First-principles data

At the r2SCAN+rVV10 level, rosiaite-type strontium metaantimonate shows a bulk modulus of 106 GPa.

At the DFT-r2SCAN level, VZn3 [P4/mmm, no. 123] shows a bulk modulus of 105 GPa.

At the DFT-PBE level, CrB-type tungsten monoboride shows a bulk modulus of 342 GPa. When WB (I41/amd) is measured, the bulk modulus is 381 GPa (powder, radial X-ray diffraction in a diamond anvil cell to 36 GPa).

According to r2SCAN+U, Co3Al3Cr2O12 [R3, no. 146] has a bulk modulus of 241 GPa.

According to r2SCAN+rVV10, Hg2SnSe4 [I-42m, no. 121] has a bulk modulus of 30 GPa.

At the r2SCAN+U level, β-sodium manganese dioxide shows a bulk modulus of 104 GPa.

At the DFT-r2SCAN level, ThIrSn [P-62m, no. 189] shows a bulk modulus of 142 GPa.

At the DFT-r2SCAN level, LaNiIr3Be4 [P4/mmm, no. 123] shows a bulk modulus of 168 GPa.

According to DFT-r2SCAN, CoAsS (cobalt sulfarsenide) [Pca2_1, no. 29] has a bulk modulus of 143 GPa.

At the DFT-PBE level, SmRu7 [Fm-3m, no. 225] shows a bulk modulus of 230 GPa.

According to DFT-r2SCAN, MgRh2In [Fm-3m, no. 225] has a bulk modulus of 155 GPa.

According to DFT-r2SCAN, Ir2CuBe3 [P-3m1, no. 164] has a bulk modulus of 229 GPa.